Crystal; Space group; System; Method; Remark; Result; experiment
Ti3C2N; P-3m1; +0.8% uniaxial deformation along [1-100]; r2SCAN; -; "density of states within about 0.2 eV of the Fermi level 0.221 states/eV per atom; energy relative to the unstrained cell 0.975 meV/atom; uniaxial stress, positive in tension 3.961 GPa"; -
Ba2CaRuO6; I4/m; -; mBEEF; not the ground state; "density of states within about 0.2 eV of the Fermi level 0.514 states/eV per atom; spin polarisation near the Fermi level 100 %; largest spin moment on one atom 1.395 μB"; -
Mn2AlB2 MAB phase; Cmmm; +2% uniaxial deformation along [100]; PBEsol+SOC; -; "density of states within about 0.2 eV of the Fermi level 0.560 states/eV per atom; largest spin moment on one atom 0.400 μB; largest orbital moment on one atom, in size 0.002 μB"; unstrained Mn2AlB2 (Cmmm): ordered moment = 0.71 μB (for Mn, 1.6 K, neutron powder diffraction)
Ti2AlN MAX phase; -; +2% uniaxial deformation along [1-100]; HISS; -; "density of states within about 0.2 eV of the Fermi level 0.337 states/eV per atom; energy relative to the unstrained cell 5.438 meV/atom; uniaxial stress, positive in tension 6.651 GPa"; -
YCo2Ge2; I4/mmm; +3% (001) biaxial strain, out-of-plane dimension fixed; WC; -; density of states within about 0.2 eV of the Fermi level 0.886 states/eV per atom; -
HfPtAgCu; I-4m2; on the lattice of HfPtPdCu; MVS; -; "density of states within about 0.2 eV of the Fermi level 0.408 states/eV per atom; mean Fermi velocity 3.370 10⁵ m/s"; -
Bi3FeO; Pm-3m; keeping the Bi3GaO lattice; TPSS; -; "density of states within about 0.2 eV of the Fermi level 0.966 states/eV per atom; spin polarisation near the Fermi level -33.24 %; largest spin moment on one atom 2.945 μB"; -
Hf4RhAg; P4/mmm; -; LDA; -; density of states within about 0.2 eV of the Fermi level 0.527 states/eV per atom; -
delafossite PdCoO2; R-3m; +1.5% uniaxial strain along [1-100], other dimensions held; HSE06; -; "density of states within about 0.2 eV of the Fermi level 0.078 states/eV per atom; energy relative to the unstrained cell 2.569 meV/atom; uniaxial stress, positive in tension 5.382 GPa"; -
MnPt8; I4/mmm; -; HSEsol; -; "density of states within about 0.2 eV of the Fermi level 0.565 states/eV per atom; spin polarisation near the Fermi level 6.68 %; largest spin moment on one atom 4.278 μB"; -
TiSTe; P-6m2; under an applied pressure of 1.5 GPa; HSE06+D3(BJ); -; "density of states within about 0.2 eV of the Fermi level 0.454 states/eV per atom; spin polarisation near the Fermi level 14.88 %; largest spin moment on one atom 0.086 μB"; -
B19 MoRh; -; -; PBEsol; -; "density of states within about 0.2 eV of the Fermi level 0.772 states/eV per atom; mean Fermi velocity 5.218 10⁵ m/s"; -
ordered Sr0.5Ca0.5Si2; I-4m2; -; PBEsol; -; "density of states within about 0.2 eV of the Fermi level 0.280 states/eV per atom; Drude plasma energy (mean over directions) 3.844 eV; Drude plasma energy (in the basal plane) 4.188 eV; Drude plasma energy (along c) 3.042 eV; resistivity times mean free path, ρλ (mean over directions) 22.70 10⁻¹⁶ Ω m²; resistivity times mean free path, ρλ (in the basal plane) 19.83 10⁻¹⁶ Ω m²"; -
CaNiC2; Amm2; -; revTPSS; -; "density of states within about 0.2 eV of the Fermi level 0.158 states/eV per atom; mean Fermi velocity 1.951 10⁵ m/s"; -
HfAuAl; P63/mmc; -; HSEsol; -; density of states within about 0.2 eV of the Fermi level 0.447 states/eV per atom; -
NbMoB2; Pmc21; -; PBEsol; -; "density of states within about 0.2 eV of the Fermi level 0.417 states/eV per atom; shear modulus (Hill average) 189.0 GPa; Young's modulus (Hill average) 469.0 GPa; Poisson's ratio (Hill average) 0.241; longitudinal speed of sound in a polycrystal 8.229 km/s; transverse speed of sound in a polycrystal 4.807 km/s"; -